Y$_3$GeN (Pm$\bar{3}$m) / DFT-r2SCAN / mean atomic volume: 20.9 Å^3/atom
CsMnBr$_3$ (P6$_3$/mmc), -1% equibiaxial strain in (0001) / PET-OMat-S (machine-learned potential) (remark: not the ground state) / mean atomic volume: 34.4 Å^3/atom [experiment: unstrained CsMnBr3 (P63/mmc): volume 32.76 Å³/atom (diffraction)]
CdZn4Se4Te (R3m), +2% biaxial strain in the (0001) plane / PET-OMat-S (machine-learned potential) / mean atomic volume: 26.6 Å^3/atom
AgHfBi$_2$Te$_4$ (P2/m), under 2 GPa pressure / rMS-RPBEl / mean atomic volume: 28.4 Å^3/atom